Computed values

MgCu2-type Al2Ca by LDA → electronic DOS in a window of about ±0.2 eV centered on the Fermi energy 0.477 states/eV per atom
cubic MoBaO3, at 5 GPa by PBE → V/N 13.0 Å^3/atom
potarite (HgPd), +1.5% isotropic strain within the (001) plane by PET-OMat-S (machine-learned potential) (remark: without LO-TO splitting) → highest Γ-point phonon frequency 145 cm⁻¹
cubic LiF (lithium fluoride) in Fm-3m by PBE (remark: without LO-TO splitting) → highest Γ-point phonon frequency 275 cm⁻¹ [measured: highest zone-centre phonon 305.2 cm⁻¹]